monoclinic Ga₂In₂Se₃Te₃ (space group P2/m) / r2SCAN+D3(BJ) / B0 32 GPa
TiNbSe (space group P4/nmm) / r2SCAN+D3(BJ) / density of states within about 0.2 eV of the Fermi energy 0.572 states/eV per atom
cubic Pb₃GeO (space group Pm-3m), on the lattice of Pb3SiO / SCAN+rVV10 / density of states within about 0.2 eV of the Fermi energy 0.198 states/eV per atom
rhombohedral C₆H₁₈Cr₂N₁₂ (space group R-3), at 2 GPa / DD-RSH-CAM / calculated energy band gap 7.72 eV
monoclinic HfZrB (hafnium zirconium boride) (space group P2/m) / GGA-PBEsol / density of states within about 0.4 eV of the Fermi energy 0.617 states/eV per atom
cubic Nb-Co-Pt compound NbCo₄Pt (space group F-43m) / GAM / density of states within about 0.2 eV of the Fermi energy 1.515 states/eV per atom / spin polarization near the Fermi level -70.21 % / max. atomic spin moment ms 1.665 μB
Mn4FePtNi4 (space group P4mm), -0.8% biaxial strain in the (001) plane / HISS / volume 13.3 Å3/atom
RuO4 (space group C2/c), at 1.5 GPa / HSE06+D3 / volume 14.7 Å3/atom
monoclinic Pd₂AlSi (palladium aluminum silicide) (space group P2₁/c) / PET-MAD-S 1.6 (machine-learned potential) / volume 15.1 Å3/atom
tetragonal Mo-Cr compound Mo₃Cr₅ (space group P4/mmm) / GGA-PBEsol / volume 12.8 Å3/atom
tetragonal PuSb (plutonium antimonide) (space group P4/mmm) / OFR2 / density of states within about 0.2 eV of the Fermi energy 1.823 states/eV per atom / mean carrier speed at the Fermi energy 1.702 10⁵ m/s / spin polarization near the Fermi level 73.04 % / max. atomic spin moment ms 5.376 μB; vs observed: PuSb (Fm-3m): ordered moment = 0.63 μB (for Pu)
orthorhombic Pd-Ni-Co-In compound PdNi₂CoIn₂ (space group Cmmm) / vdW-DF-C09 / total magnetic moment per atom 0.44 μB per atom
tetragonal Co₃P (cobalt phosphide) (space group I-4), on the lattice of Mn3P / PBEsol+DMFT / maximum PM-phase persistent d-shell moment 0.664 μB / largest unscreened (instantaneous) d-shell local moment 1.548 μB / m*/m_band 1.866
rhombohedral CIN (space group R3m), at 4 GPa / HSE06+BSE / Eb^exc of the direct-exciton ground state 1.000 eV / energy of the first bright exciton 4.481 eV / refractive index at 589 nm including excitonic effects 2.237
tetragonal Mg₂GePbP₄ (space group I-4) / SevenNet-0 (machine-learned potential) (remark: without LO-TO splitting) / ω_max(Γ) 328 1/cm
HfZr3Pb2As2 (space group P3m1) / DFT-LDA / density of states within about 0.4 eV of the Fermi energy 0.687 states/eV per atom
Y2WO6 (space group C2/m) / GGA-PBEsol (remark: doubtful) / hole effective mass (harmonic mean over directions) 2.500 m_0
KLaSn2O6 (space group P4/mmm), +2.4% uniaxial strain along [100] / SCAN (remark: doubtful) / hole effective mass (harmonic mean over directions) 1.805 m_0
MnRhNiAl (space group Pmmm) / HSE06 hybrid DFT (remark: doubtful: it relaxed to a cell whose proportions differ from the given one's by over 8%) / total magnetic moment per atom 1.28 μB per atom
orthorhombic Mo-Co-Pt-Al compound MoCo₅PtAl (space group Amm2) / GGA-PBEsol / formation energy per atom -0.17 eV per atom
rhombohedral Nb-Ni-Al compound Nb₂NiAl₃ (space group R-3m) / TM / density of states within about 0.2 eV of the Fermi energy 0.586 states/eV per atom
trigonal ZrMnTe₄ (zirconium manganese telluride) (space group P-3m1), on the lattice of TiMnTe4 / HSE06 hybrid DFT / total magnetic moment per atom 0.51 μB per atom
tetragonal Hf-Zr-Hg compound HfZr₄Hg (space group P4/mmm) / r2SCAN meta-GGA / density of states within about 0.2 eV of the Fermi energy 1.104 states/eV per atom / GH 38.60 GPa / Hill Young's modulus EH 102.3 GPa / c11 152.1 GPa / c12 48.54 GPa / c13 85.79 GPa
monoclinic C₆H₂Cl₄ (space group P2₁/c) / PET-MAD-S 1.6+D3(BJ) (machine-learned potential) (remark: doubtful: it relaxed to a cell whose proportions differ from the given one's by over 8%) / formation energy per atom -0.14 eV per atom
orthorhombic Hf-Fe-Cu compound Hf₃FeCu (space group Fmmm) / PET-OMat-S (machine-learned potential) / lowest zone-center optical phonon frequency (negative if imaginary) 54.43 1/cm
TiAgAl (space group P63/mmc) / PET-OMat-S (machine-learned potential) / volume 16.8 Å3/atom
orthorhombic V₆Al₂C (vanadium aluminum carbide) (space group Immm) / GGA-PBEsol / density of states within about 0.2 eV of the Fermi energy 0.713 states/eV per atom
C6H6BrN (space group P21/m) / HSE06+D3(BJ) / volume 11.2 Å3/atom; vs observed: volume = 11.43 Å³/atom (120 K, diffraction)
Ag4NpO5 (space group I4/m) / r2SCAN meta-GGA / density of states within about 0.2 eV of the Fermi energy 0.266 states/eV per atom / GH 24.15 GPa / Hill Young's modulus EH 66.33 GPa / c11 102.9 GPa / c12 53.02 GPa / c13 82.85 GPa
La2SbSe (space group Fd-3m), +1.2% biaxial strain in the (001) plane / PET-MAD-S 1.6 (machine-learned potential) / strain energy 4.200 meV atom⁻¹ / direction-averaged in-plane stress σip (positive for tension) 1.730 GPa
orthorhombic Ga₅ScN₆ (gallium scandium nitride) (space group Pmm2), on the lattice of Ga5AlN6 / r2SCAN meta-GGA / Debye temperature from elastic constants 565.8 K
trigonal W-Mo-Ni compound WMo₄Ni (space group P3m1) / GGA-PBEsol / formation energy per atom 0.37 eV per atom